Relaxed structures from a DFT study of Ru on Si's site in Si2CN4 (Aea2)

They can include metastable forms and reference structures, such as a clean host or a free molecule. Learned potentials proposed many of the starting structures, and made any amorphous part.

A periodic cell (C24N96RuSi47, charge -3, atomic moments summing to 0.9 μB), relaxed in r2SCAN:
168
Lattice="0 -13.9259 0 0 0 -14.5487 10.9346 -6.963 -7.2743" pbc="T T T"
C 10.747 -6.857 -21.538
N 9.828 -19.994 -21.085
N 10.195 -16.897 -21.063
Si 7.647 -18.098 -19.388
Si 10.364 -16.726 -19.438
Si 8.768 -9.736 -19.437
C 10.867 -13.915 -19.06
N 8.414 -8.126 -19.102
C 8.129 -6.953 -19.112
N 7.758 -5.812 -18.976
N 10.641 -15.09 -18.943
N 7.55 -10.725 -18.676
N 10.264 -10.124 -18.659
N 8.876 -17.176 -18.614
Si 8.724 -16.773 -16.971
Si 7.698 -11.106 -17.006
Si 4.958 -9.78 -16.997
Si 10.418 -9.765 -16.994
Si 5.981 -4.132 -16.969
C 8.204 -13.94 -16.764
N 8.075 -12.739 -16.755
N 5.385 -8.155 -16.758
C 5.478 -6.953 -16.757
N 8.327 -15.138 -16.708
N 10.792 -8.145 -16.69
N 5.572 -5.751 -16.693
N 6.184 -10.754 -16.254
N 3.453 -10.125 -16.272
N 7.493 -17.713 -16.2
N 10.235 -17.115 -16.201
N 8.909 -10.142 -16.235
N 4.764 -3.172 -16.215
Si 6.01 -11.096 -14.573
Si 3.248 -9.82 -14.582
Si 8.743 -9.79 -14.56
Si 7.654 -18.069 -14.531
Si 10.395 -16.764 -14.533
Si 4.918 -16.743 -14.541
Si 2.186 -4.156 -14.542
Ru 0.376 -11.916 -14.435
N 0.104 -1.156 -14.412
N 5.321 -15.12 -14.281
N 10.754 -15.125 -14.277
C 5.476 -13.924 -14.324
C 10.921 -13.933 -14.318
N 5.65 -12.731 -14.306
N 8.363 -8.163 -14.292
N 2.964 -8.15 -14.338
C 2.769 -6.965 -14.327
C 8.194 -6.969 -14.312
N 2.599 -5.767 -14.253
N 8.025 -5.776 -14.273
N 2.139 -10.82 -13.864
N 6.139 -17.717 -13.789
N 8.882 -17.117 -13.778
N 7.536 -10.767 -13.818
N 4.827 -10.1 -13.844
N 10.255 -10.143 -13.803
N 0.673 -3.804 -13.814
N 3.409 -3.171 -13.798
Si 2.118 -11.14 -12.237
Si 4.907 -9.813 -12.154
Si 8.746 -16.765 -12.09
Si 7.673 -11.111 -12.136
Si 10.414 -9.799 -12.117
Si 0.523 -4.154 -12.147
Si 5.987 -4.159 -12.115
Si 3.249 -2.808 -12.124
N 8.357 -15.13 -11.862
C 8.203 -13.936 -11.89
N 8.044 -12.739 -11.867
N 10.806 -8.179 -11.865
C 5.449 -6.985 -11.886
N 5.613 -5.788 -11.863
N 2.901 -15.126 -11.806
C 2.693 -13.932 -11.834
N 2.501 -12.749 -11.764
N 5.284 -8.178 -11.847
N 0.146 -5.758 -11.813
N 7.5 -17.72 -11.369
N 10.252 -17.123 -11.358
N 6.156 -10.759 -11.398
N 0.688 -10.661 -11.366
N 3.409 -10.197 -11.406
N 8.892 -10.146 -11.388
N 2.045 -3.8 -11.384
N 4.768 -3.192 -11.372
Si 3.258 -9.816 -9.751
Si 7.67 -18.075 -9.683
Si 4.928 -16.755 -9.701
Si 0.531 -11.076 -9.731
Si 6.008 -11.109 -9.718
Si 8.753 -9.793 -9.7
Si 2.197 -4.16 -9.715
Si 10.455 -16.866 -9.62
N 5.282 -15.121 -9.453
C 0.003 -13.909 -9.481
C 5.453 -13.929 -9.479
N 0.148 -12.714 -9.464
N 2.896 -8.174 -9.477
C 2.73 -6.982 -9.488
C 8.177 -6.981 -9.476
N 7.966 -5.797 -9.479
N 10.798 -15.189 -9.432
N 5.619 -12.735 -9.446
N 8.349 -8.175 -9.45
N 2.567 -5.785 -9.431
N 8.878 -17.128 -8.951
N 7.522 -10.763 -8.972
N 10.25 -10.17 -8.96
N 4.781 -10.146 -8.979
N 0.691 -3.782 -8.955
N 3.413 -3.194 -8.951
N 6.144 -17.707 -8.944
N 2.041 -10.745 -8.949
Si 8.736 -16.739 -7.26
Si 2.2 -11.099 -7.28
Si 7.721 -11.098 -7.288
Si 4.951 -9.784 -7.306
Si 10.472 -9.641 -7.291
Si 0.531 -4.147 -7.284
Si 5.992 -4.133 -7.263
Si 3.254 -2.826 -7.279
N 8.085 -15.127 -7.197
C 2.715 -13.929 -7.057
C 8.096 -13.927 -7.118
C 5.437 -6.954 -7.068
N 2.858 -15.127 -7.032
N 2.571 -12.734 -7.026
N 8.087 -12.717 -6.989
N 5.31 -8.154 -7.041
N 0.152 -5.775 -7.028
N 5.542 -5.754 -7.039
N 6.18 -10.737 -6.558
N 8.91 -10.091 -6.557
N 7.484 -17.722 -6.506
N 0.694 -10.745 -6.513
N 3.441 -10.147 -6.548
N 2.04 -3.796 -6.524
N 4.762 -3.161 -6.519
Si 6.041 -11.084 -4.881
Si 3.292 -9.804 -4.865
Si 4.914 -16.723 -4.841
Si 0.552 -11.105 -4.82
Si 2.197 -4.158 -4.844
N 5.227 -15.081 -4.592
C 5.455 -13.898 -4.634
N 0.188 -12.752 -4.629
N 5.678 -12.714 -4.619
N 2.926 -8.168 -4.617
C 2.758 -6.976 -4.639
N 2.594 -5.782 -4.61
C 0.029 -0.018 -4.627
N 6.134 -17.657 -4.082
N 2.093 -10.772 -4.136
N 4.821 -10.128 -4.132
N 0.678 -3.831 -4.102
N 3.402 -3.181 -4.097
Si 2.215 -11.131 -2.423
Si 0.515 -4.197 -2.41
Si 3.238 -2.825 -2.412
N 2.792 -12.734 -2.288
C 2.812 -13.934 -2.232
C 0.013 -7.034 -2.182
N 0.16 -5.827 -2.169
N 2.877 -15.139 -2.147
N 0.713 -10.909 -1.758
N 2.045 -3.829 -1.683

A periodic cell (C24N96RuSi47, charge -1, atomic moments summing to 0.9 μB), relaxed in r2SCAN with forces of up to 0.14 eV/Å left:
168
Lattice="0 -13.9259 0 0 0 -14.5487 10.9346 -6.963 -7.2743" pbc="T T T"
N 10.912 -8.344 -21.584
C 10.875 -7.201 -21.153
N 10.197 -17.045 -21.055
N 10.875 -19.991 -20.739
Si 7.645 -18.118 -19.391
Si 10.391 -16.782 -19.4
Si 8.758 -9.824 -19.425
N 8.42 -8.185 -19.216
C 8.166 -7.006 -19.172
C 10.922 -13.969 -19.067
N 7.886 -5.837 -19.068
N 10.697 -15.149 -19.038
N 7.526 -10.757 -18.651
N 10.269 -10.18 -18.67
N 8.878 -17.179 -18.636
Si 8.721 -16.772 -16.981
Si 7.685 -11.112 -16.975
Si 4.955 -9.756 -16.981
Si 10.422 -9.788 -17.002
Si 5.964 -4.11 -16.973
C 8.187 -13.942 -16.751
N 10.774 -8.154 -16.773
N 8.339 -15.137 -16.739
N 8.027 -12.746 -16.705
N 5.316 -8.123 -16.714
C 5.429 -6.922 -16.732
N 5.533 -5.72 -16.688
N 7.488 -17.718 -16.228
N 10.237 -17.114 -16.226
N 6.181 -10.714 -16.23
N 3.467 -10.167 -16.236
N 8.915 -10.15 -16.238
N 4.777 -3.095 -16.228
Si 7.639 -18.066 -14.557
Si 10.386 -16.74 -14.557
Ru 0.449 -11.461 -14.586
Si 6.016 -11.061 -14.55
Si 3.268 -9.799 -14.557
Si 8.754 -9.776 -14.564
Si 2.241 -4.156 -14.568
Si 4.92 -16.69 -14.543
C 2.799 -6.96 -14.396
N 2.758 -5.751 -14.394
N 5.276 -15.066 -14.25
N 10.726 -15.1 -14.313
C 5.448 -13.874 -14.299
C 10.918 -13.911 -14.322
N 5.621 -12.682 -14.285
N 2.862 -8.161 -14.348
N 8.373 -8.149 -14.317
C 8.177 -6.96 -14.327
N 7.974 -5.773 -14.277
N 6.134 -17.672 -13.807
N 8.871 -17.115 -13.821
N 2.165 -10.816 -13.78
N 7.542 -10.739 -13.804
N 4.822 -10.065 -13.811
N 10.266 -10.115 -13.804
N 0.701 -3.958 -13.812
N 3.407 -3.138 -13.797
Si 8.699 -16.73 -12.154
Si 2.216 -11.109 -12.118
Si 7.685 -11.089 -12.126
Si 10.421 -9.752 -12.126
Si 4.943 -9.749 -12.126
Si 0.555 -4.217 -12.118
Si 5.976 -4.116 -12.135
Si 3.249 -2.788 -12.12
N 8.235 -15.114 -11.96
C 10.914 -20.847 -11.883
C 8.153 -13.913 -11.919
N 10.803 -8.125 -11.867
C 5.447 -6.931 -11.883
N 5.561 -5.731 -11.884
N 2.844 -15.11 -11.823
C 2.727 -13.907 -11.803
N 8.063 -12.712 -11.829
N 5.331 -8.129 -11.817
N 2.622 -12.711 -11.703
N 0.202 -5.817 -11.738
N 7.5 -17.716 -11.389
N 10.223 -17.021 -11.412
N 0.706 -10.731 -11.359
N 6.167 -10.725 -11.388
N 3.439 -10.116 -11.367
N 8.903 -10.117 -11.381
N 2.064 -3.804 -11.381
N 4.776 -3.135 -11.38
Si 7.648 -18.099 -9.714
Si 4.936 -16.729 -9.701
Si 10.332 -16.65 -9.719
Si 0.54 -11.102 -9.7
Si 5.996 -11.097 -9.718
Si 3.27 -9.771 -9.697
Si 8.75 -9.81 -9.691
Si 2.216 -4.139 -9.702
N 10.363 -14.962 -9.518
C 0.011 -13.923 -9.485
C 5.462 -13.916 -9.472
C 10.853 -13.863 -9.499
N 5.603 -12.72 -9.476
C 8.197 -6.999 -9.459
N 7.964 -5.817 -9.479
N 5.321 -15.112 -9.406
N 0.179 -12.732 -9.4
N 8.424 -8.182 -9.383
N 2.9 -8.145 -9.409
C 2.751 -6.95 -9.439
N 2.606 -5.753 -9.401
N 6.136 -17.722 -8.962
N 7.509 -10.764 -8.961
N 10.242 -10.244 -8.955
N 4.788 -10.133 -8.952
N 0.702 -3.776 -8.952
N 3.418 -3.151 -8.958
N 8.869 -17.172 -8.947
N 2.048 -10.73 -8.939
Si 8.707 -16.791 -7.27
Si 7.655 -11.154 -7.289
Si 2.197 -11.079 -7.264
Si 10.433 -9.912 -7.275
Si 4.945 -9.78 -7.279
Si 5.976 -4.153 -7.284
Si 0.543 -4.132 -7.276
Si 3.269 -2.791 -7.284
C 8.09 -13.991 -7.078
N 7.971 -12.789 -7.055
N 8.183 -15.19 -7.044
N 2.888 -15.094 -7.022
C 2.726 -13.899 -7.032
N 2.562 -12.706 -6.98
N 5.335 -8.163 -6.995
C 5.432 -6.962 -7.046
N 0.169 -5.756 -6.999
N 5.522 -5.761 -7.035
N 7.494 -17.79 -6.525
N 6.154 -10.756 -6.529
N 0.683 -10.714 -6.518
N 8.905 -10.242 -6.534
N 3.427 -10.114 -6.53
N 2.058 -3.764 -6.535
N 4.782 -3.152 -6.533
Si 4.942 -16.713 -4.859
Si 3.271 -9.761 -4.852
Si 2.227 -4.113 -4.858
Si 0.517 -11.061 -4.833
Si 6.003 -11.086 -4.848
N 5.351 -15.092 -4.615
C 5.464 -13.894 -4.613
N 0.089 -12.684 -4.57
N 2.86 -8.138 -4.575
C 2.751 -6.935 -4.616
N 2.641 -5.733 -4.601
N 5.573 -12.694 -4.549
N 6.134 -17.694 -4.101
N 2.077 -10.773 -4.131
N 4.802 -10.089 -4.117
N 0.705 -3.77 -4.114
N 3.417 -3.108 -4.106
Si 2.152 -11.017 -2.415
Si 0.583 -4.144 -2.438
Si 3.265 -2.715 -2.431
N 2.935 -14.991 -2.21
N 0.399 -5.793 -2.159
C 2.597 -13.837 -2.115
N 2.24 -12.684 -1.965
N 0.715 -10.46 -1.771
N 2.063 -3.691 -1.676

A periodic cell (C24N96RuSi47, charge +1, atomic moments summing to 0.8 μB), relaxed in r2SCAN:
168
Lattice="0 -13.9259 0 0 0 -14.5487 10.9346 -6.963 -7.2743" pbc="T T T"
C 10.691 -7.138 -21.653
N 10.841 -8.31 -21.496
N 10.182 -16.93 -21.033
Si 7.657 -18.073 -19.389
Si 8.729 -9.788 -19.398
Si 10.378 -16.702 -19.323
N 8.353 -8.158 -19.181
C 8.2 -6.962 -19.176
C 10.931 -13.915 -19.058
N 8.056 -5.766 -19.122
N 10.781 -15.111 -19.004
N 7.511 -10.751 -18.652
N 10.252 -10.129 -18.657
N 8.862 -17.096 -18.628
Si 7.673 -11.112 -16.976
Si 4.954 -9.778 -16.991
Si 10.404 -9.782 -16.973
Si 5.987 -4.149 -16.971
Si 8.707 -16.745 -16.949
N 8.333 -15.125 -16.674
C 8.188 -13.93 -16.718
N 8.043 -12.734 -16.703
N 5.303 -8.159 -16.695
N 10.773 -8.158 -16.712
C 5.456 -6.963 -16.729
C 10.927 -6.965 -16.74
N 5.604 -5.769 -16.698
N 7.499 -17.727 -16.219
N 10.236 -17.101 -16.228
N 6.157 -10.751 -16.231
N 3.438 -10.158 -16.246
N 8.888 -10.14 -16.23
N 4.775 -3.173 -16.221
Si 10.395 -16.741 -14.55
Si 6.006 -11.111 -14.554
Si 3.292 -9.768 -14.585
Si 8.733 -9.78 -14.552
Si 7.658 -18.078 -14.544
Si 4.931 -16.74 -14.546
Ru 0.392 -11.263 -14.517
Si 2.222 -4.164 -14.547
N 5.294 -15.116 -14.276
N 10.776 -15.121 -14.284
C 5.459 -13.923 -14.31
C 10.933 -13.926 -14.313
N 5.616 -12.728 -14.282
N 2.869 -8.172 -14.307
N 8.355 -8.159 -14.279
C 2.76 -6.971 -14.333
C 8.196 -6.965 -14.304
N 2.651 -5.775 -14.301
N 8.037 -5.771 -14.267
N 6.144 -17.711 -13.799
N 8.875 -17.097 -13.809
N 2.08 -10.743 -13.801
N 7.515 -10.749 -13.802
N 4.78 -10.14 -13.808
N 10.248 -10.137 -13.802
N 0.692 -3.891 -13.79
N 3.41 -3.17 -13.797
Si 8.716 -16.735 -12.138
Si 2.202 -11.112 -12.103
Si 7.667 -11.102 -12.124
Si 4.931 -9.775 -12.129
Si 10.402 -9.778 -12.128
Si 0.54 -4.155 -12.095
Si 5.99 -4.141 -12.125
Si 3.268 -2.823 -12.118
N 2.884 -15.125 -11.851
C 2.713 -13.937 -11.901
C 8.197 -13.919 -11.88
N 2.527 -12.745 -11.906
N 5.29 -8.151 -11.866
C 5.45 -6.955 -11.892
C 10.931 -6.962 -11.873
N 5.606 -5.762 -11.858
N 8.353 -15.114 -11.846
N 8.044 -12.724 -11.847
N 10.786 -8.158 -11.848
N 0.15 -5.762 -11.769
N 7.507 -17.708 -11.38
N 10.24 -17.09 -11.394
N 0.665 -10.763 -11.391
N 6.147 -10.741 -11.383
N 3.414 -10.142 -11.374
N 8.884 -10.127 -11.376
N 2.053 -3.788 -11.367
N 4.78 -3.169 -11.371
Si 7.648 -18.089 -9.712
Si 4.934 -16.73 -9.696
Si 10.363 -16.723 -9.729
Si 0.516 -11.114 -9.694
Si 5.986 -11.096 -9.707
Si 3.254 -9.77 -9.697
Si 8.739 -9.786 -9.699
Si 2.208 -4.138 -9.688
C 5.464 -13.913 -9.464
C 2.732 -6.955 -9.457
C 8.217 -6.975 -9.456
N 7.974 -5.798 -9.479
N 5.307 -15.107 -9.435
N 10.736 -15.126 -9.392
N 0.148 -12.733 -9.438
N 5.622 -12.719 -9.432
N 2.875 -8.152 -9.435
N 8.471 -8.152 -9.365
N 2.587 -5.76 -9.42
N 2.035 -10.748 -8.96
N 7.497 -10.721 -8.957
N 4.769 -10.13 -8.957
N 0.687 -3.785 -8.952
N 6.153 -17.698 -8.945
N 8.89 -17.148 -8.945
N 10.242 -10.208 -8.946
N 3.421 -3.163 -8.947
Si 8.654 -16.701 -7.3
Si 2.193 -11.106 -7.28
Si 7.635 -11.091 -7.287
Si 10.398 -9.939 -7.27
Si 4.921 -9.769 -7.282
Si 0.53 -4.146 -7.276
Si 5.986 -4.143 -7.272
Si 3.263 -2.807 -7.271
N 10.469 -19.864 -7.232
N 8.198 -15.108 -7.096
C 8.11 -13.907 -7.088
N 2.885 -15.113 -6.995
C 2.73 -13.919 -7.033
N 2.576 -12.724 -7.008
N 8.014 -12.712 -7.026
N 5.3 -8.149 -7.011
C 5.456 -6.955 -7.037
N 0.156 -5.768 -7.007
N 5.615 -5.761 -7.002
N 7.509 -17.717 -6.52
N 0.676 -10.754 -6.53
N 6.138 -10.735 -6.528
N 8.881 -10.175 -6.522
N 3.406 -10.125 -6.538
N 2.047 -3.786 -6.53
N 4.779 -3.166 -6.523
Si 0.525 -11.114 -4.856
Si 5.994 -11.108 -4.855
Si 3.263 -9.774 -4.862
Si 2.204 -4.146 -4.858
Si 4.933 -16.741 -4.846
N 5.311 -15.12 -4.566
C 5.463 -13.925 -4.607
N 0.142 -12.728 -4.553
N 5.613 -12.729 -4.585
N 2.863 -8.163 -4.564
C 2.721 -6.966 -4.606
N 2.576 -5.77 -4.58
N 6.143 -17.72 -4.099
N 2.061 -10.778 -4.12
N 4.78 -10.131 -4.114
N 0.687 -3.788 -4.106
N 3.416 -3.176 -4.101
Si 2.244 -11.131 -2.454
Si 0.549 -4.162 -2.44
Si 3.266 -2.828 -2.427
N 2.889 -15.122 -2.168
C 2.697 -13.938 -2.151
C 0.012 -6.977 -2.179
N 0.221 -5.795 -2.169
N 2.483 -12.749 -2.054
N 0.711 -10.707 -1.749
N 2.046 -3.784 -1.669

A periodic cell (C12N48RuSi23, charge -2), relaxed in r2SCAN with forces of up to 0.10 eV/Å left:
84
Lattice="10.9346 0 0 5.4673 -6.963 -7.2743 5.4673 6.963 -7.2743" pbc="T T T"
C 16.471 -0.018 -14.316
N 13.382 1.254 -12.174
C 13.681 0.098 -12.003
N 19.318 -1.241 -11.888
C 19.174 -0.043 -11.863
N 13.986 -1.061 -11.795
N 19.018 1.15 -11.763
Si 7.736 -4.16 -9.652
Si 13.192 -4.158 -9.708
Si 10.479 -2.842 -9.722
Si 16.957 2.746 -9.661
Si 11.47 2.826 -9.709
Si 14.225 4.09 -9.675
Si 15.947 -2.926 -9.625
N 10.951 -1.218 -9.602
C 11.013 -0.016 -9.565
Si 8.724 4.131 -9.645
N 11.084 1.188 -9.487
N 16.284 -1.27 -9.351
C 16.45 -0.082 -9.4
N 16.617 1.118 -9.391
N 17.149 -3.92 -9.011
N 8.97 -3.141 -8.967
N 11.678 -3.812 -8.936
N 14.398 -3.238 -8.924
N 7.533 3.131 -8.905
N 12.978 3.148 -8.928
N 15.728 3.702 -8.922
N 10.252 3.765 -8.912
N 15.513 -6.016 -7.315
Si 11.512 -4.155 -7.252
Si 14.211 -2.836 -7.253
Si 8.842 -2.687 -7.303
N 8.901 -0.977 -7.282
Si 13.123 2.76 -7.255
N 13.494 -1.272 -7.172
Si 7.717 2.85 -7.22
Si 10.439 4.139 -7.243
Si 15.886 4.077 -7.243
Ru 5.863 -4.476 -7.075
C 13.504 -0.071 -7.109
C 8.519 0.143 -7.084
C 15.857 6.778 -7.131
N 11.086 -5.78 -7.005
N 13.49 1.135 -7
N 10.932 5.741 -7.021
N 5.366 5.642 -6.869
N 8.19 1.281 -6.836
N 13.031 -3.869 -6.493
N 7.557 -3.335 -6.494
N 10.33 -3.165 -6.503
N 6.179 3.102 -6.514
N 11.615 3.126 -6.487
N 14.359 3.694 -6.516
N 8.899 3.9 -6.499
N 15.682 -2.87 -6.445
Si 7.629 -4.002 -4.975
Si 14.229 4.085 -4.85
Si 13.178 -4.188 -4.812
Si 10.432 -2.875 -4.811
Si 4.911 -2.711 -4.791
Si 6.068 2.819 -4.837
Si 11.49 2.787 -4.792
Si 8.791 4.251 -4.807
C 10.954 -0.046 -4.556
N 11.112 1.149 -4.556
N 10.795 -1.243 -4.496
N 5.798 1.184 -4.544
C 5.481 0.031 -4.417
N 5.169 -1.119 -4.22
N 11.648 -3.857 -4.067
N 6.151 -3.713 -4.09
N 8.923 -3.248 -4.058
N 13.034 3.118 -4.088
N 7.553 3.278 -4.087
N 4.81 3.729 -4.106
N 10.287 3.793 -4.075
N 3.409 -3.182 -4.038
N 8.014 1.138 -2.353
C 8.226 -0.043 -2.248
N 8.414 -1.232 -2.123
C 2.816 -0.016 -2.124
N 2.804 1.19 -2.138
N 2.837 -1.224 -2.046

A periodic cell (C24N96RuSi47, charge -1, atomic moments summing to 0.9 μB), relaxed in r2SCAN:
168
Lattice="0 -13.9259 0 0 0 -14.5487 10.9346 -6.963 -7.2743" pbc="T T T"
C 10.849 -7.196 -21.16
N 10.196 -17.015 -21.057
N 10.786 -19.976 -20.784
Si 7.647 -18.115 -19.392
Si 10.388 -16.771 -19.4
Si 8.766 -9.815 -19.422
N 8.422 -8.179 -19.203
C 8.17 -7 -19.166
C 10.917 -13.962 -19.051
N 7.892 -5.831 -19.067
N 10.684 -15.141 -19.018
N 7.535 -10.754 -18.654
N 10.276 -10.176 -18.669
N 8.876 -17.174 -18.635
Si 8.721 -16.771 -16.979
Si 7.693 -11.112 -16.978
Si 4.96 -9.767 -16.984
Si 10.428 -9.787 -16.999
Si 5.967 -4.119 -16.973
C 8.192 -13.942 -16.751
N 10.785 -8.155 -16.76
N 8.332 -15.139 -16.73
N 8.044 -12.745 -16.711
N 5.316 -8.132 -16.717
C 5.434 -6.932 -16.735
N 5.544 -5.731 -16.691
N 7.491 -17.723 -16.229
N 10.239 -17.113 -16.227
N 6.189 -10.722 -16.231
N 3.474 -10.182 -16.239
N 8.92 -10.149 -16.236
N 4.78 -3.104 -16.227
Si 7.643 -18.07 -14.558
Si 10.388 -16.74 -14.559
Ru 0.431 -11.445 -14.592
Si 6.021 -11.07 -14.552
Si 3.269 -9.809 -14.563
Si 8.757 -9.777 -14.563
Si 2.244 -4.166 -14.566
Si 4.923 -16.701 -14.542
N 2.867 -8.17 -14.356
C 2.807 -6.969 -14.4
N 2.767 -5.76 -14.394
N 10.728 -15.1 -14.312
C 5.46 -13.886 -14.299
C 10.915 -13.91 -14.323
N 5.635 -12.694 -14.287
N 8.37 -8.154 -14.313
C 8.18 -6.963 -14.325
N 7.984 -5.775 -14.277
N 0.024 -1.39 -14.261
N 5.283 -15.078 -14.25
N 6.138 -17.683 -13.805
N 8.872 -17.115 -13.822
N 2.157 -10.82 -13.788
N 7.546 -10.743 -13.804
N 4.821 -10.083 -13.813
N 10.27 -10.115 -13.802
N 0.702 -3.97 -13.811
N 3.41 -3.147 -13.796
Si 8.702 -16.728 -12.156
Si 2.209 -11.11 -12.126
Si 7.691 -11.089 -12.124
Si 4.943 -9.76 -12.13
Si 10.424 -9.749 -12.125
Si 0.56 -4.216 -12.116
Si 5.981 -4.123 -12.132
Si 3.254 -2.794 -12.121
N 8.23 -15.114 -11.966
C 10.912 -20.844 -11.884
C 8.157 -13.912 -11.921
N 10.804 -8.121 -11.864
C 5.453 -6.94 -11.884
N 5.58 -5.741 -11.873
N 2.858 -15.113 -11.826
C 2.723 -13.912 -11.81
N 8.076 -12.711 -11.827
N 5.325 -8.137 -11.83
N 2.599 -12.718 -11.715
N 0.207 -5.813 -11.723
N 7.505 -17.714 -11.389
N 10.226 -17.015 -11.414
N 0.704 -10.724 -11.364
N 6.17 -10.73 -11.387
N 3.439 -10.127 -11.37
N 8.906 -10.112 -11.378
N 2.068 -3.803 -11.377
N 4.779 -3.143 -11.379
Si 7.652 -18.095 -9.715
Si 4.939 -16.731 -9.701
Si 10.336 -16.645 -9.721
Si 0.539 -11.1 -9.706
Si 6.005 -11.098 -9.716
Si 3.273 -9.776 -9.701
Si 8.757 -9.803 -9.688
Si 2.219 -4.141 -9.699
N 10.355 -14.957 -9.517
C 0.013 -13.922 -9.486
C 5.47 -13.917 -9.469
C 10.844 -13.858 -9.497
N 5.625 -12.723 -9.46
C 8.2 -6.995 -9.454
N 7.964 -5.814 -9.48
N 5.317 -15.111 -9.416
N 0.173 -12.73 -9.416
N 8.432 -8.176 -9.373
N 2.908 -8.148 -9.419
C 2.757 -6.952 -9.443
N 2.612 -5.756 -9.398
N 6.141 -17.719 -8.959
N 7.518 -10.761 -8.959
N 10.25 -10.23 -8.951
N 4.792 -10.136 -8.955
N 0.706 -3.779 -8.951
N 3.422 -3.153 -8.956
N 8.873 -17.171 -8.948
N 2.049 -10.731 -8.944
Si 8.703 -16.78 -7.272
Si 2.198 -11.083 -7.268
Si 7.668 -11.148 -7.287
Si 10.444 -9.907 -7.268
Si 4.95 -9.785 -7.28
Si 5.978 -4.155 -7.283
Si 0.545 -4.133 -7.275
Si 3.271 -2.795 -7.281
N 8.155 -15.183 -7.068
C 8.094 -13.982 -7.083
N 2.89 -15.099 -7.014
C 2.727 -13.904 -7.034
N 8.011 -12.777 -7.04
N 2.561 -12.712 -6.992
N 5.345 -8.168 -6.997
C 5.441 -6.967 -7.048
N 0.161 -5.755 -7.001
N 5.529 -5.765 -7.04
N 7.496 -17.788 -6.527
N 6.162 -10.761 -6.533
N 0.685 -10.714 -6.521
N 8.91 -10.222 -6.535
N 3.431 -10.121 -6.534
N 2.06 -3.77 -6.532
N 4.783 -3.157 -6.531
Si 4.942 -16.719 -4.857
Si 6.013 -11.091 -4.852
Si 3.278 -9.769 -4.856
Si 2.225 -4.12 -4.855
Si 0.518 -11.059 -4.836
N 5.34 -15.097 -4.609
C 5.473 -13.901 -4.614
N 0.082 -12.68 -4.576
N 5.602 -12.703 -4.554
N 2.872 -8.144 -4.579
C 2.751 -6.943 -4.617
N 2.629 -5.743 -4.599
N 6.136 -17.698 -4.1
N 2.08 -10.777 -4.135
N 4.808 -10.1 -4.119
N 0.705 -3.768 -4.111
N 3.419 -3.12 -4.104
Si 2.154 -11.024 -2.419
Si 0.584 -4.141 -2.435
Si 3.268 -2.723 -2.43
N 2.935 -14.998 -2.212
N 0.388 -5.788 -2.155
C 2.594 -13.844 -2.12
N 2.232 -12.692 -1.974
N 0.722 -10.451 -1.775
N 2.066 -3.697 -1.672
